Computed values

[DFT (PBE)] Li₂NbOsO₆ (R3), biaxially strained by -1.6% in the (0001) plane: spin polarization near E_F = 42.48 %, largest single-site spin moment (m_max) = 1.554 Bohr magnetons, strain energy = 4.113 meV atom⁻¹, avg. in-plane stress (+ = tension) = -3.553 GPa
[DFT (PBE)] Mn3Co3Pt2 (P4mm), +1% biaxial strain in the (001) plane (remark: not the ground state): spin polarization near E_F = -38.53 %, largest single-site spin moment (m_max) = 3.498 Bohr magnetons, avg. in-plane stress (+ = tension) = 1.363 GPa
[DFT (PBE)] CoSb₂Se₄, 2D slab (remark: doubtful): spin polarization near E_F = 69.14 %
[DFT (PBEsol)] MnCoNi₆ (P4/mmm), biaxially strained by -1.6% in the (001) plane: spin polarization near E_F = -65.15 %, largest single-site spin moment (m_max) = 3.104 Bohr magnetons, strain energy = 5.779 meV atom⁻¹, avg. in-plane stress (+ = tension) = -5.136 GPa
[DFT (PBE)] Co4FePt3 (I4/mmm), +2% biaxial strain in the (001) plane (remark: doubtful): spin polarization near E_F = -71.56 %, strain energy = 7.987 meV atom⁻¹
[DFT (PBEsol)] Sr₂TiRuO₆ (P4/mmm), +2.4% biaxial strain parallel to (001), zero out-of-plane strain (remark: doubtful): spin polarization near E_F = 16.42 %, largest single-site spin moment (m_max) = 0.408 Bohr magnetons
[SCAN] Sr₂RuSnO₆ (P4/mmm), at 4 gigapascals (remark: not the ground state; doubtful): spin polarization near E_F = -96.39 %, largest single-site spin moment (m_max) = 1.393 Bohr magnetons
[DFT (PBE)] TiWNa2S4 (P3m1), at 1 GPa: spin polarization near E_F = -8.12 %
[r2SCAN meta-GGA] Fe₂Co₃Pt₃ (Fmmm), at the lattice parameters of Fe₂Co₃Ni₃ (remark: doubtful): spin polarization near E_F = -51.25 %
[r2SCAN meta-GGA] VS₂, 2D slab, at the lattice parameters of VSe₂: spin polarization near E_F = 97.64 %, largest single-site spin moment (m_max) = 1.244 Bohr magnetons
[DFT (PBEsol)] HfNb₂VO₈ (Cmmm), +1.6% uniaxial strain parallel to [001]: spin polarization near E_F = 65.45 %, largest single-site spin moment (m_max) = 1.494 Bohr magnetons, strain energy = 2.383 meV atom⁻¹, σ_uniaxial (tensile > 0) = 4.255 GPa
[r2SCAN meta-GGA] ordered Ru₂Si₀.₂₅Ge₀.₇₅ (P6̄m2): spin polarization near E_F = -38.99 %, largest single-site spin moment (m_max) = 1.387 Bohr magnetons
[DFT (PBEsol)] ordered Sr₀.₅Ca₀.₅MnBi₂ (P4mm), under uniaxial strain of +2.4% in the [100] direction, other dimensions fixed (remark: not the ground state): spin polarization near E_F = -20.02 %, largest single-site spin moment (m_max) = 3.823 Bohr magnetons, strain energy = 4.010 meV atom⁻¹, σ_uniaxial (tensile > 0) = 1.900 GPa
[DFT (PBEsol)] ordered Zr₀.₅Ti₀.₅Cu (P4mm), +1% biaxial strain parallel to (001), zero out-of-plane strain: spin polarization near E_F = -0.06 %, strain energy = 2.085 meV atom⁻¹, avg. in-plane stress (+ = tension) = 2.531 GPa
[DFT (PBE)] Hf₂CrN₃ (P3̄m1), biaxially strained by +4.5% in the (0001) plane (remark: doubtful): spin polarization near E_F = -12.71 %
[r2SCAN meta-GGA] Mn3Ga (Pm-3n) (remark: not the ground state): spin polarization near E_F = 68.33 %, largest single-site spin moment (m_max) = 1.477 Bohr magnetons; vs experimental value: Mn3Ga (I4/mmm): ordered moment 3 μB (powder, for Mn, neutron diffraction)
[DFT (PBEsol)] Fe₃Pt₄Ni₅ (Amm2), +4.5% biaxial strain parallel to (010), zero out-of-plane strain: spin polarization near E_F = -52.88 %, largest single-site spin moment (m_max) = 3.116 Bohr magnetons, strain energy = 72.10 meV atom⁻¹, avg. in-plane stress (+ = tension) = 18.75 GPa
[DFT (PBE)] CoSb₂Te₄, 2D slab, isotropic in-plane strain of -1.5%: spin polarization near E_F = 57.58 %, largest single-site spin moment (m_max) = 0.884 Bohr magnetons, strain energy = 3.596 meV atom⁻¹, mean in-plane 2D stress (positive = tensile) = -1.841 N/m
[DFT (PBE)] VAlO3 (R-3): spin polarization near E_F = 99.99 %, largest single-site spin moment (m_max) = 1.605 Bohr magnetons
[DFT (PBEsol)] Hf2ZrV2S10 (R3m) (remark: doubtful): spin polarization near E_F = 58.50 %
[DFT (PBEsol)] HoPtBi (F-43m) (remark: doubtful): spin polarization near E_F = -84.01 %
[DFT (PBE)] Co₆MnO₈ (R3̄m): spin polarization near E_F = 3.91 %
[PBE+D3(BJ)] HfV₄S₅Se₅ (P3m1), at 4 gigapascals (remark: doubtful): spin polarization near E_F = 12.03 %
[DFT (PBE)] MgCuGe₂O₄ (Pm): spin polarization near E_F = -15.40 %
[DFT (PBEsol)] CrVO₄ (Pmn2₁), at the lattice parameters of CrNbO₄ (remark: doubtful: the average over energy may be far from the value at the Fermi level itself, and can even change the other way): spin polarization near E_F = 96.44 %
[DFT (PBEsol)] LiMg2Mn3O8 (R3m) (remark: doubtful: the average over energy may be far from the value at the Fermi level itself, and can even change the other way): spin polarization near E_F = -85.76 %
[DFT (PBE)] CrTa₃N₄ (R3̄m): spin polarization near E_F = 2.09 %, largest single-site spin moment (m_max) = 2.290 Bohr magnetons
[DFT (PBEsol)] WNb2VO8 (Pm), -1.5% uniaxial strain along [100]: spin polarization near E_F = 20.51 %, largest single-site spin moment (m_max) = 1.205 Bohr magnetons, strain energy = 1.091 meV atom⁻¹, σ_uniaxial (tensile > 0) = -2.156 GPa
[DFT (PBEsol)] BaPbRu₂O₆ (P4/mmm): spin polarization near E_F = 3.63 %
[DFT (PBEsol)] TiBr₃, 2D slab, at the lattice parameters of TiCl₃ (remark: doubtful: the average over energy may be far from the value at the Fermi level itself, and can even change the other way): spin polarization near E_F = 95.50 %
[DFT (PBE)] cubic PbVO₃ (remark: doubtful): spin polarization near E_F = 20.30 %, largest single-site spin moment (m_max) = 0.291 Bohr magnetons
[r²SCAN+rVV10] VSnSe₄ (P3̄m1), biaxially strained by -3.6% in the (0001) plane: spin polarization near E_F = 67.44 %, largest single-site spin moment (m_max) = 1.398 Bohr magnetons